[r2SCAN+D3(BJ)] Pt4S3Se5 (P3m1), +2.4% biaxial strain in the (0001) plane, other dimensions held: average nearest-neighbor distance ⟨dNN⟩ = 2.487 angstrom, shortest Se nearest-neighbour distance = 2.508 angstrom, maximum first-shell bond length around selenium = 2.520 angstrom
[r2SCAN+rVV10] carbon (C) (Fd-3m, No. 227): volume per atom = 6 Å³ per atom [measured: volume 5.67 Å³/atom (313 K, diffraction)]
[PBE+D3(BJ)] VSnSe4 (P3m1): total magnetic moment per atom = 0.2 Bohr magnetons per atom
[DFT (PBEsol)] HfZrTiN3 (P3m1), +2.25% biaxial strain in the (0001) plane, other dimensions held: mean density of states in a window of roughly ±0.2 eV centred on EF = 0.363 states/eV per atom, elastic strain energy = 20.14 meV per atom, mean biaxial stress (tension positive) = 12.91 GPa
[DFT (r2SCAN)] RuPt (P4/mmm), -1.6% biaxial strain in the (001) plane: unit cell dimension a = 2.671 angstrom, c lattice constant = 3.975 angstrom, density = 17.34 g/cc, average nearest-neighbor distance ⟨dNN⟩ = 2.671 angstrom, shortest Pt nearest-neighbour distance = 2.671 angstrom, maximum first-shell bond length around platinum = 2.742 angstrom
[revPBE] ordered Sc₀.₅Al₀.₅N (P4/mmm, No. 123), (100) biaxial strain, ε = -2.4%: computed VBM–CBM gap = 0.6 eV
[DFT (PBEsol)] HfGeO4 (Pmn21), -1.6% biaxial strain in the (001) plane: computed minimum direct energy gap = 4.007 eV
[DFT (r2SCAN)] rhombohedral germanium telluride (remark: without LO-TO splitting): ω_max(Γ) = 156 cm^-1 [measured: highest zone-centre phonon 140 cm⁻¹ (rhombohedral, A1 mode, Raman)]
[GFN1-xTB (tight binding)] IrPtNi6Si8 (Pm), -1.2% biaxial strain in the (001) plane (remark: doubtful: it relaxed to a cell whose proportions differ from the given one's by over 8%): elastic strain energy = 1.837 meV per atom, mean biaxial stress (tension positive) = -1.489 GPa
[DFT (PBEsol)] AgCuPtSn (F-43m): mean density of states in a window of roughly ±0.2 eV centred on EF = 0.328 states/eV per atom, mean Fermi speed = 10.00 10⁵ m/s
[DFT (PBEsol)] chromium(III) telluride (Cr₂Te₃) (R-3, No. 148), (11-20) biaxial strain, ε = -0.5%: perpendicular strain ε⊥ along the (11-20) normal = 0.355 %
[DFT (r2SCAN)] lead sesquioxide (Pb₂O₃) (P2₁/c, No. 14): hole effective mass (harmonic mean over directions) = 2.234 m₀
[rigid-ion Morse (force field)] SnZrSr₂O₆ (I4/m, No. 87): softest optical mode frequency at q = 0 (negative if unstable) = -45.42 cm^-1
[SevenNet-l3i5 (machine-learned potential)] ZnO (F-43m): incompressibility = 136 GPa [measured: ZnO (zincite, P63mc): bulk modulus 141.1 GPa (adiabatic)]
[DFT (r2SCAN)] Mn₂K₂F₇ (Imma, No. 74): total magnetic moment per atom = 0.8 Bohr magnetons per atom
[DFT (LDA)] demicheleite-(Cl) (bismuth sulfochloride) (Pnma, No. 62): volume per atom = 24 Å³ per atom [measured: volume 25.33 Å³/atom (diffraction)]
[HSE06@PBE] Cd3ZnTe4 (Cm), -1.5% biaxial strain in the (001) plane: computed VBM–CBM gap = 1.5 eV
[PET-OMat-S (machine-learned potential)] ordered Zr₀.₄Ti₀.₆N (Immm, No. 71): arithmetic mean of the Voigt and Reuss shear moduli = 140.2 GPa, Young's modulus (Voigt–Reuss–Hill average) = 355.1 GPa, Poisson's ratio (Voigt–Reuss–Hill average) = 0.267, isotropic aggregate VP = 8.461 km/s, polycrystalline shear wave velocity = 4.773 km/s, ΘD (elastic) = 717.6 K
[DFT (PBE)] CdSnSeTe (Pm, No. 6), same cell size and shape as SnGeSeTe (remark: doubtful): mean density of states in a window of roughly ±0.2 eV centred on EF = 0.203 states/eV per atom, mean Fermi speed = 5.948 10⁵ m/s
[DFT (PBEsol)] SnPbPt₁₀Si₂ (Pmmm, No. 47), +5.4% [100]/[010] shear strain: mean density of states in a window of roughly ±0.4 eV centred on EF = 0.229 states/eV per atom, elastic strain energy = 8.904 meV per atom, shear stress σs = 3.324 GPa
[DFT (PBE)] TaP (P63/mmc): density = 11.08 g/cc, average nearest-neighbor distance ⟨dNN⟩ = 2.543 angstrom, unit cell dimension a = 3.299 angstrom, c lattice constant = 6.738 angstrom, P-site bond length averaged over the 6 nearest neighbours = 2.543 angstrom [measured: TaP (I41md): density 11.1 g/cm³]
[DFT (PBE)] SnVS₂Se₂, nanosheet, same cell size and shape as TaSnS₂Se₂: average nearest-neighbor distance ⟨dNN⟩ = 2.511 angstrom, separation of the outermost nuclei along the surface normal = 3.128 angstrom, V-site bond length averaged over the 6 nearest neighbours = 2.470 angstrom
[optB88-vdW] PdNa₂C₂ (P-3m1, No. 164), at a pressure of 5 GPa: electron effective mass = 0.20 m₀
[HSE06@PBE] In4TeSeS2 (Pm), -0.75% biaxial strain in the (001) plane: computed VBM–CBM gap = 0.9 eV
[DFT (PBEsol)] Ge₂BiSb₃Te₄Se₄ (Cm, No. 8): formation energy from the elements = -0.1 eV per atom
[DFT (PBEsol)] Al₂Zn₃Ge₃N₈ (Cmm2, No. 35): maximum first-shell bond length around nitrogen = 2.180 angstrom
[DFT (r2SCAN)] Sc₃C₂F (P-3m1, No. 164) (remark: doubtful): hole effective mass (harmonic mean over directions) = 0.892 m₀
[TPSS] Ti₃TaSi₂Ge₂ (Pmmm, No. 47), (100) biaxial strain, ε = -4.5% (remark: doubtful: the average over energy may be far from the value at the Fermi level itself, and can even change the other way): mean density of states in a window of roughly ±0.2 eV centred on EF = 0.597 states/eV per atom
[MACE-MPA-0 (machine-learned potential)] Al₄B₄N₇P (Pmm2, No. 25) (remark: doubtful: it includes the strain energy of another functional's geometry): formation energy from the elements = -0.6 eV per atom
[DFT (PBEsol)] Al₂NiCo (P4/mmm, No. 123), at a pressure of 4.5 GPa: mean density of states in a window of roughly ±0.2 eV centred on EF = 0.537 states/eV per atom, mean Fermi speed = 3.914 10⁵ m/s
[revPBE] AgPtZr₂ (P4/mmm, No. 123) (remark: doubtful: it includes the strain energy of another functional's geometry): formation energy from the elements = -0.4 eV per atom
[SevenNet-0 (machine-learned potential)] CdV₃N (Pm-3m, No. 221) (remark: without LO-TO splitting): ω_max(Γ) = 554 cm^-1